Within GW (G0W0 from PBE), tetragonal NaZnAs (space group P4/nmm) (+2.25% biaxial strain in the (001) plane) is found to have a computed energy band gap of 0.9 eV.
tetragonal Y<sub>3</sub>Si<sub>6</sub>N<sub>11</sub> (space group P4bm) was studied in r2SCANh, where its computed energy band gap equals 4.2 eV.
hexagonal ordered Ta<sub>0.2</sub>Nb<sub>0.8</sub>N (space group P-6m2) (-1% uniaxial strain along [11-20]) was studied in DFT (PBEsol), where its computed energy band gap equals 0.0 eV.
B2 CoFe (-3% uniaxial strain along [110], other dimensions held) was studied in DFT (PBE), where its computed energy band gap equals 0.0 eV. Measurements on unstrained CoFe (phase not stated) find a band gap of 0 eV (metallic, no gap).
Within GW (G0W0 from PBE), Na3SbS4 (space group I-43m) is found to have a computed energy band gap of 3.4 eV.
Within HSE06@PBE, orthorhombic W<sub>2</sub>TeO<sub>9</sub> (space group Cmmm) (-3.6% uniaxial strain along [001], other dimensions held) is found to have a computed energy band gap of 2.4 eV.
Within HSE03, Sn3Si (space group P3m1) (remark: doubtful: the step to a band edge, which was taken from another method's bands, may not hold here) is found to have a computed energy band gap of 0.2 eV.
Within DFT (PBE), trigonal MnNiP<sub>2</sub> (space group P-3m1) is found to have a computed energy band gap of 0.0 eV.
RbPb2PBr2 (space group P-6m2) was studied in HSE06@PBE, where its computed energy band gap equals 0.6 eV.
rock-salt LiCl (+2% biaxial strain in the (110) plane, other dimensions held) was studied in DFT (PBEsol), where its computed energy band gap equals 6.1 eV. In experiments on unstrained LiCl (Fm-3m), the band gap is 9.4 eV.
Within DFT (LDA), orthorhombic ordered W<sub>0.25</sub>Mo<sub>0.75</sub>S<sub>2</sub> (space group Pmm2) (-0.75% biaxial strain in the (010) plane) is found to have a computed energy band gap of 0.8 eV.
Within HSE03, HgMnS2 (space group P3m1) (on the lattice of HgZnS2) is found to have a computed energy band gap of 0.9 eV.
Within B3LYP, orthorhombic ordered Ge<sub>0.5</sub>Si<sub>0.5</sub>O<sub>2</sub> (space group Cmmm) is found to have a computed energy band gap of 5.4 eV.
Within r2SCAN+D4, Ga2AlAs3 (space group P3m1) is found to have a computed energy band gap of 1.3 eV.
Within B3LYP, orthorhombic Ba<sub>2</sub>ScTaO<sub>6</sub> (space group Pmm2) is found to have a computed energy band gap of 2.8 eV. Experiment gives Ba2ScTaO6 (Fm-3m) a band gap of 4.66 eV (powder, diffuse reflectance).
Within DFT (LDA), a two-dimensional structure of HfSnSe<sub>10</sub> is found to have a computed energy band gap of 0.0 eV.
rhombohedral La<sub>2</sub>GaInO<sub>6</sub> (space group R-3) was studied in hybrid DFT (HSE06), where its computed energy band gap equals 5.4 eV.
A two-dimensional structure of MoS<sub>3</sub> was studied in HSE03, where its computed energy band gap equals 1.8 eV.
Within TPSS, orthorhombic RuB<sub>4</sub> (space group Pnnm) (+2.4% uniaxial strain along [100]) is found to have a computed energy band gap of 0.0 eV.
Within MS2, orthorhombic TaNbAsP (space group Imm2) is found to have a computed energy band gap of 0.0 eV.
Lu4Ti3O12 (space group R-3) (-1% biaxial strain in the (0001) plane) was studied in PBE0, where its computed energy band gap equals 5.2 eV.
Within DFT (LDA), tetragonal AgAsO<sub>2</sub> (space group P4mm) (on the lattice of AgSbO2) is found to have a computed energy band gap of 0.0 eV.
Within hybrid DFT (HSE06), cubic Mg<sub>3</sub>P<sub>2</sub> (space group Pn-3m) is found to have a computed energy band gap of 1.8 eV. When Mg3P2 (Ia-3) is measured, the band gap is 1.6 eV (approximate value).
tetragonal IrMn (space group P4/mmm) (-1.2% biaxial strain in the (001) plane) was studied in SCAN, where its computed energy band gap equals 0.0 eV.